DFT results

| Formula | Space group | System | Functional | Remark | Result | observed |
|---|---|---|---|---|---|---|
| TaVGa | Imma | - | r²SCAN | - | volume 15.1 Å³/atom | - |
| ZrTiPt₂Si₂ | P4̄m2, no. 115 | biaxial ε∥ = -1.6%, (100) plane | MS1 | - | elastic strain energy 8.934 meV/atom; ⟨σ∥⟩ (tension positive) -5.109 GPa | - |
| CsCd₄P₃ | P4/mmm, no. 123 | - | r2SCAN0 | - | calculated lowest direct bandgap 2.024 eV | - |
| AgAlSiS₄ | I4̄, no. 82 | - | GGA-PBEsol | without LO-TO splitting | ω_max(Γ) 518 cm^-1 | - |
| SrCa₂Al₂As₄ | C2/m, no. 12 | - | r²SCAN | - | me* 0.34 m_0 | - |
| EuAgTeF | P4/nmm, no. 129 | - | GGA-PBEsol | - | volume 21.1 Å³/atom | - |
| HP3-silicon(IV) sulfide | - | biaxially strained by +1.6% in the (001) plane, cell otherwise fixed | r²SCAN | without LO-TO splitting | ω_max(Γ) 539 cm^-1 | unstrained SiS2 (bulk chain structure of edge-sharing tetrahedra, Ibam): highest zone-centre phonon = 630 cm⁻¹ (Raman) |
| TaTi₅C₃ | R3, no. 146 | - | MS0 | - | calculated band-gap energy 0.00 eV | - |